- BeCa₃O₄ (I4̄2m): GGA-PBEsol volume 12.8 Å3/atom
- ZnSe (P6₃/mmc): SevenNet-l3i5 (machine-learned potential) volume 19.4 Å3/atom [measured: ZnSe (F-43m): volume = 22.55 Å³/atom (diffraction)]
- bromellite (BeO), at a pressure of 6 GPa: GGA-PBEsol volume 6.7 Å3/atom [measured: BeO (P63mc) at ambient pressure: volume = 6.90 Å³/atom (diffraction)]
- Pb₄SSeTe₂ (R3m): BLYP volume 34.2 Å3/atom
- Cs₂Li₄Br₅Cl (I4̄2m), at a pressure of 1.5 GPa: PET-OMat-S+D3(BJ) (machine-learned potential) volume 26.4 Å3/atom
- BaSrS2O8 (R-3): GGA-PBEsol volume 14.4 Å3/atom
- BaY₂O₄ (Fd3̄m): r²SCAN50 volume 17.2 Å3/atom
- CdZn₃Se₂Te₂ (Cm): r²SCAN volume 27.1 Å3/atom